formula & space group & case & functional & remark & result & experimental value \\
\hline
SrMgAl$_4$ & P6/mmm, no. 191 & +1% uniaxial strain along [11-20] & DFT (r2SCAN) & - & c-axis lattice parameter 7.307 Å; longest Sr bond length in the first coordination shell 3.654 Å & - \\
C11b Cr2Al & I4/mmm & +2% uniaxial strain along [100] & DFT (r2SCAN) & - & c-axis lattice parameter 8.581 Å; calculated density 5.817 g cm⁻³; nearest-neighbor distance averaged over all atoms 2.453 Å; minimum first-shell distance around Cr 2.369 Å; longest Cr bond length in the first coordination shell 2.369 Å; average transverse strain -0.543 % & unstrained Cr2Al (C11, I4/mmm): a = 3, c = 8.63 Å; unstrained Cr2Al (I4/mmm): density 5.633 g/cm³ (X-ray) \\
ordered Zr$_2$Ge$_{0.5}$Si$_{0.5}$ & I422, no. 97 & -4.5% biaxial strain in the (100) plane & DFT (r2SCAN) & - & c-axis lattice parameter 5.113 Å; calculated density 6.957 g cm⁻³; nearest-neighbor distance averaged over all atoms 2.700 Å; minimum first-shell distance around Si 2.556 Å; longest Si bond length in the first coordination shell 2.831 Å; lattice strain Δd/d$_0$ of the (100) planes 2.994 % & - \\
Mn3Ge & I4/mmm & +1% biaxial strain in the (100) plane & DFT (PBEsol) & not the ground state & c-axis lattice parameter 6.915 Å; calculated density 8.502 g cm⁻³; nearest-neighbor distance averaged over all atoms 2.502 Å; minimum first-shell distance around Mn 2.501 Å; longest Mn bond length in the first coordination shell 2.590 Å; lattice strain Δd/d$_0$ of the (100) planes -1.270 % & unstrained Mn3Ge (tetragonal D0_22 Heusler, I4/mmm): a = 3.816, c = 7.261 Å \\
hcp Cd & P63/mmc & -2.25% uniaxial strain along [11-20] & DFT (r2SCAN) & - & c-axis lattice parameter 6.103 Å; calculated density 8.281 g cm⁻³; nearest-neighbor distance averaged over all atoms 2.910 Å; minimum first-shell distance around Cd 2.910 Å & unstrained Cd (hcp, P63/mmc): a = 2.974, c = 5.606 Å (298 K), density 8650 kg/m³, or 8.65 g/cm³ (293 K) \\
SrLi4P2 & R-3m & - & DFT (r2SCAN) & doubtful: two programs disagree under PBEsol & c-axis lattice parameter 23.53 Å & - \\
VInSbF$_6$ & P3, no. 143 & - & DFT (r2SCAN) & doubtful: two programs disagree under PBEsol & c-axis lattice parameter 5.583 Å & - \\
Hf$_5$Cd & P4/mmm, no. 123 & +2% uniaxial strain along [100] & DFT (r2SCAN) & - & c-axis lattice parameter 13.01 Å; calculated density 12.54 g cm⁻³; nearest-neighbor distance averaged over all atoms 3.118 Å; minimum first-shell distance around Hf 3.108 Å; longest Hf bond length in the first coordination shell 3.224 Å; average transverse strain -0.624 % & - \\